With LDA, we obtain for full-Heusler MnCo2Ge (under biaxial strain of -2% in the (111) plane) a density of states within about 0.2 eV of the Fermi energy of 0.308 states/eV per atom, a Fermi-surface average of vF of 5.184 10⁵ m/s, a spin polarization P close to the Fermi level of 94.25 % and a maximum local spin moment of 3.202 μ_B. Measurements on unstrained MnCo2Ge (Fm-3m) find an ordered moment of 3.25 μB (for Mn, XMCD).
Calculations on Ru6CoNi3 [P4mm] (under biaxial strain of -1.2% in the (001) plane) with PBEsol yield a density of states within about 0.2 eV of the Fermi energy of 1.340 states/eV per atom, a spin polarization P close to the Fermi level of -4.43 %, an elastic strain energy of 4.614 meV atom⁻¹ and an average in-plane stress (σxx + σyy)/2 (tensile > 0) of -5.162 GPa.
With LAK, we obtain for Ru [R-3m] a density of states within about 0.2 eV of the Fermi energy of 0.842 states/eV per atom and a Fermi-surface average of vF of 5.584 10⁵ m/s.
Calculations on Ba6MgPbO2 [Fm-3m] (+2% biaxial strain parallel to (001), zero out-of-plane strain) with LDA yield a density of states within about 0.2 eV of the Fermi energy of 0.959 states/eV per atom, an elastic strain energy of 6.700 meV atom⁻¹ and an average in-plane stress (σxx + σyy)/2 (tensile > 0) of 1.607 GPa.
Calculations on Mo3Pt5 [P4/mmm] with vdW-DF-cx yield a density of states within about 0.2 eV of the Fermi energy of 0.740 states/eV per atom.
Calculations on Cd3In2Al [Cmmm] (-3.6% biaxial strain in the (001) plane) with HSE06 yield a density of states within about 0.2 eV of the Fermi energy of 0.296 states/eV per atom.
With v2-sregTM, we obtain for EuPt5 [P6/mmm] (remark: doubtful) a density of states within about 0.2 eV of the Fermi energy of 1.681 states/eV per atom.
With HSE06, we obtain for Re3Ir [Pm-3m] a density of states within about 0.2 eV of the Fermi energy of 0.549 states/eV per atom and a Fermi-surface average of vF of 7.223 10⁵ m/s.
With WC, we obtain for CrMn2Pt [Fm-3m] (cell parameters taken from CrMn2Co) (remark: doubtful) a density of states within about 0.2 eV of the Fermi energy of 1.139 states/eV per atom, a Fermi-surface average of vF of 2.064 10⁵ m/s, a spin polarization P close to the Fermi level of 17.63 % and a maximum local spin moment of 3.045 μ_B.
With r²SCAN, we obtain for MgTi3Ir4 [R-3m] a density of states within about 0.2 eV of the Fermi energy of 1.171 states/eV per atom.
Calculations on ordered Mg0.5Cd0.5 [P4/mmm] with PBEsol yield a density of states within about 0.2 eV of the Fermi energy of 0.334 states/eV per atom, a Fermi-surface average of vF of 12.41 10⁵ m/s, a Voigt–Reuss–Hill shear modulus of 11.92 GPa, a modulus of elasticity (Hill average) of 33.12 GPa, a ΔE relative to Pmma of 12.14 meV atom⁻¹ and a ν (Hill average) of 0.390.
With rev-vdW-DF2, we obtain for Ti3SSe2Te3 [P3m1] a density of states within about 0.2 eV of the Fermi energy of 0.469 states/eV per atom.
Calculations on ScZr4TiSi4 [P4/m] with r²SCAN+SOC yield a density of states within about 0.2 eV of the Fermi energy of 0.898 states/eV per atom.
With HSE06, we obtain for Sr4Zn [I4/mmm] a density of states within about 0.2 eV of the Fermi energy of 1.000 states/eV per atom, a Voigt–Reuss–Hill shear modulus of 9.97 GPa, a modulus of elasticity (Hill average) of 24.38 GPa, a C11 of 34.71 GPa, a C12 of 0.27 GPa and a C13 of 8.76 GPa.
With HSEsol, we obtain for Pd2NiSn [P4/mmm] (remark: doubtful: the average over energy may be far from the value at the Fermi level itself, and can even change the other way) a density of states within about 0.2 eV of the Fermi energy of 0.322 states/eV per atom.
With r²SCAN, we obtain for antiperovskite Co4N (+2.25% biaxial strain parallel to (001), zero out-of-plane strain) a density of states within about 0.2 eV of the Fermi energy of 0.988 states/eV per atom, a spin polarization P close to the Fermi level of -81.33 %, a maximum local spin moment of 2.106 μ_B, an elastic strain energy of 15.98 meV atom⁻¹ and an average in-plane stress (σxx + σyy)/2 (tensile > 0) of 10.72 GPa. Experimentally, Co4N (Pm-3m) has an ordered moment of 1.75 μB (film, for Co, 17 K, polarised neutron reflectivity at 0.5 T).